{"compound": "3C-silicon carbide", "space_group": "F-43m, #216", "method": "DFT-PBEsol", "computed widest gap near the Fermi level [eV]": 1.234, "computed gap between filled and empty levels [eV]": 1.234, "expt.": "band gap 2.3 eV"}
{"compound": "Si4GeC3", "space_group": "Cm, #8", "method": "DFT-PBE", "density of states within about 0.4 eV of the Fermi level [states/eV per atom]": 0.127}
{"compound": "Mg2La", "space_group": "I41/amd", "method": "DFT-PBE", "density of states within about 0.4 eV of the Fermi level [states/eV per atom]": 1.029}
{"compound": "C40 NbSi2", "space_group": "P6222", "system": "(0001) surface, 6.6 Å film", "method": "PET-OMat-S (machine-learned potential)", "surface energy [J/m2]": 1.9}